With LAK, we obtain for Ca3Al2Si3O12 (space group Ia-3d) a longitudinal speed of sound of 9.50 km/s, a transverse speed of sound of 5.58 km/s and a Debye temperature of 841 K. In the lab, it shows a longitudinal speed of sound of 9.31 km/s (grossular, 298 K, Voigt-Reuss-Hill average), a transverse speed of sound of 5.498 km/s (295 K, Voigt-Reuss-Hill average of measured elastic constants) and a Debye temperature of 819 K (298 K, from elastic constants).

Calculations on CaFe4Sb12 (space group Im-3) with vdW-DF-cx yield a longitudinal speed of sound of 4.59 km/s, a transverse speed of sound of 2.60 km/s and a Debye temperature of 303 K.